First-principles data

formula, symmetry, case, expt., functional, remark, result
BaMgC4, "Cmmm, no. 65", -, -, PBEsol, -, computed smallest direct gap 2.181 eV
Ni5BiTe2, "I4/mmm, no. 139", -, -, rVV10, without LO-TO splitting, top optical phonon 225 cm⁻¹
CsLaSe2, P-3m1, -, -, MS0, -, hole mass (harmonic mean over directions) 0.744 m_e
TiSi3C4, Amm2, +1.5% uniaxial strain along [010], -, WC, -, computed band gap 1.4 eV
open-framework silicon (Si24), "Cmcm, no. 63", (010) plane strained biaxially by +1%, unstrained Si (Fd-3m): volume = 20.02 Å³/atom (diffraction), LDA, -, volume 22 Å³ per atom
silicon sesquioxide, "P2_1/c, no. 14", -, -, HSE06, -, computed smallest direct gap 1.881 eV
CsScSSe, "R3m, no. 160", -, -, PET-OMAD-S (machine-learned potential), -, shear modulus (Hill average) 26.48 GPa; Young's modulus (Hill average) 66.49 GPa; elastic constant C11 76.04 GPa; elastic constant C12 27.85 GPa; elastic constant C13 24.63 GPa; elastic constant C33 104.2 GPa
SnSb2O6, "C2/c, no. 15", -, -, PET-OMAD-S (machine-learned potential), -, shear modulus (Hill average) 56.54 GPa; Young's modulus (Hill average) 141.7 GPa; Poisson's ratio (Hill average) 0.253; longitudinal speed of sound in a polycrystal 5.096 km/s; transverse speed of sound in a polycrystal 2.931 km/s; elastic Debye temperature 413.8 K